Simulation summary

[PBEsol] Fe2CoCu [Cmcm]: D_calc = 8.803 g/cc, average nearest-neighbor distance = 2.447 Å
[PBE] NaFe₄Sb₁₂ skutterudite, (001) plane strained biaxially by +4.5%, remaining dimensions unchanged: electronic DOS in a window of about ±0.4 eV centered on the Fermi energy = 0.699 states/eV per atom, spin polarization near the Fermi level = -63.66 %, maximum site-projected spin moment = 0.962 μ_B, energy relative to the unstrained structure = 51.01 meV atom⁻¹, mean biaxial stress (tension positive) = 7.051 GPa; vs experiment: unstrained NaFe4Sb12 (filled skutterudite, Im-3): ordered moment = 0.6 μB (powder, for Fe, 2 K, neutron diffraction)
[PET-OMat-S (machine-learned potential)] tetragonal molybdenum dioxide: V/N = 12.0 Å^3/atom; vs experiment: volume = 11.02 Å³/atom (diffraction)
[r²SCAN] SrCd2Ge2 [I4/mmm]: V/N = 24.0 Å^3/atom; vs experiment: volume = 24.18 Å³/atom (diffraction)
[PBEsol] PdNiSi₂ [P4mm, tetragonal], external pressure of 1.5 GPa (remark: without LO-TO splitting): highest-frequency Γ mode without LO–TO splitting = 396 cm^-1
[MACE-MPA-0 (machine-learned potential)] TiAlN2 [P4/mmm]: V/N = 9.2 Å^3/atom
[SevenNet-0 (machine-learned potential)] NiPt₆Ge [P4/mmm, tetragonal]: V/N = 15.0 Å^3/atom
[PET-OMat-S (machine-learned potential)] TlInAsBr [Fmmm]: enthalpy of formation = -0.35 eV atom⁻¹